Computed values

Compound; Symmetry; System; Functional; Remark; Result; lab value
Mg5S4Se; R3m; -; GGA-PBEsol; -; formation energy per atom -1.4 eV per atom; -
Ga2AlP3; P3m1; -1.2% biaxial strain in the (0001) plane; GGA-PBEsol; without LO-TO splitting; highest-frequency Γ mode without LO–TO splitting 469 1/cm; -
CoCu; Pm-3m; -; DFT-LDA; -; "DOS within ~0.2 eV of E_F 0.852 states/eV per atom; mean carrier speed at the Fermi energy 3.174 10⁵ m/s; spin polarization near the Fermi level -74.47 %; highest spin magnetic moment among all atomic sites 1.368 μ_B"; -
tetragonal PbTiO3; P4mm; -1.5% uniaxial strain along [110]; RPBE; -; computed band-gap energy 2.0 eV; -
YNiB2C2; I4/mmm; -; GGA-PBE; -; "unit cell dimension a 7.613 Å; unit cell dimension c 7.952 Å"; -
Ru2PS2Br; P21; (001) in-plane biaxial strain of +1.5%; DFT-LDA; -; computed band-gap energy 0.0 eV; -
GeSiO4; C2221; -; r²SCAN; -; atomic volume 14 Å3/atom; -
TiPb2C3; P3m1; -; GGA-PBE; -; DOS within ~0.2 eV of E_F 0.559 states/eV per atom; -
Sr2PbSnO6; I4/m; P = 6 GPa; GGA-PBE; -; atomic volume 14 Å3/atom; -
In2YAlN4; Ama2; -; DFT-LDA; -; "hole effective mass (harmonic mean over directions) 3.177 m₀; ΔE vs. I-4 order 9.754 meV per atom"; -
Si3Sb4; P31c; -; r2SCAN+D3(BJ); -; computed band-gap energy 0.0 eV; -
α-cristobalite GeO2; P41212; -; GGA-PBE; -; "unit cell dimension a 5.094 Å; unit cell dimension c 7.302 Å; mass per unit volume 3.668 g cm⁻³; shortest Ge–X distance (X any atom) 1.765 Å"; "a = 4.99, c = 7.06 Å (α-cristobalite type); GeO2 (phase not stated): density = 4.228 g/cm³ (298 K)"
W4CoP; P4/mcc; lattice fixed to that of Nb4CoP; GGA-PBE; -; DOS within ~0.4 eV of E_F 0.614 states/eV per atom; -
MoP (molybdenum monophosphide); P63/mmc; initialized in the P63/mmc phase; GGA-PBEsol; -; "DOS within ~0.2 eV of E_F 0.428 states/eV per atom; energy relative to the WC-type phase 24.47 meV per atom"; -
Mg3CdZn4O8; Pm; under uniaxial strain of -2% in the [001] direction; PBE+D4; -; hole effective mass (harmonic mean over directions) 0.668 m₀; -
MnPO3; -; sheet; WC; not the ground state; VBM depth below vacuum 6.7 eV; -
cubic stannous telluride; -; -; r²SCAN; -; "VRH shear modulus G 30.83 GPa; Young's modulus (Voigt–Reuss–Hill average) 74.95 GPa; C11 126.0 GPa; C12 2.86 GPa; C44 18.63 GPa; Poisson's ratio ν_H in the Hill approximation 0.216"; shear modulus = 20.8 GPa (isotropic average of measured elastic constants), Young's modulus = 51.2 GPa (ultrasonic pulse echo), C11 = 109.3 GPa (cubic, 293 K), C12 = 7.5 GPa (298 K), C44 = 11.72 GPa (298 K), Poisson's ratio = 0.267 (isotropic average of measured elastic constants)
LaNbO4; I41/a; -; CHGNet 0.3.0 (machine-learned potential); -; atomic volume 15 Å3/atom; LaNbO4 (C2/c): volume = 13.85 Å³/atom (diffraction)
Al2PAs; R3m; -; GGA-PBE; -; "frequency of the lowest Γ-point optical mode (negative values denote imaginary frequencies) 90.04 1/cm; orientationally averaged electronic relative permittivity ε_r,∞ 8.792"; -
Nb4N; Pm-3m; -; SevenNet-0 (machine-learned potential); -; "VRH shear modulus G 31.71 GPa; Young's modulus (Voigt–Reuss–Hill average) 89.97 GPa; C11 241.5 GPa; C12 155.4 GPa; C44 25.80 GPa"; -
W2MoO9; P4/mmm; -; r²SCAN; -; computed band-gap energy 0.2 eV; -
GeBi3SbSe7; P3m1; -; DFT-LDA; doubtful: the gap is so narrow that the bands may be inverted; average electron effective mass 0.13 m₀; -
CaYSbS; P4/mmm; -; rev-vdW-DF2; -; formation energy per atom -1.7 eV per atom; -
Hf5Te4; I4/m; -; LAK; -; DOS within ~0.2 eV of E_F 0.512 states/eV per atom; -
CdZnTe2; P3m1; +0.5% biaxial strain in the (0001) plane; PET-MAD-S 1.6 (machine-learned potential); -; frequency of the lowest Γ-point optical mode (negative values denote imaginary frequencies) 33.76 1/cm; -
LaCuZr2O6; P4/mmm; -; GGA-PBE; -; average electron effective mass 0.41 m₀; -
ScInN2; P4/mmm; -; PBE0+D3(BJ)-ATM; -; computed band-gap energy 2.1 eV; -
La2PbHfO6; R-3; P = 1.5 GPa; PET-OMat-S (machine-learned potential); -; atomic volume 16 Å3/atom; -
NbMo3; Cmmm; -; r2SCAN+SOC; -; "DOS within ~0.2 eV of E_F 0.469 states/eV per atom; mean carrier speed at the Fermi energy 7.386 10⁵ m/s"; -
B4N3P; Imm2; -; PBE+D3(BJ); -; average electron effective mass 0.63 m₀; -
WMoTe4; P-6m2; +0.8% uniaxial strain along [1-100]; rVV10; -; frequency of the lowest Γ-point optical mode (negative values denote imaginary frequencies) 21.76 1/cm; -
HfNbS4; P-4m2; -; r²SCAN; -; computed band-gap energy 0.0 eV; -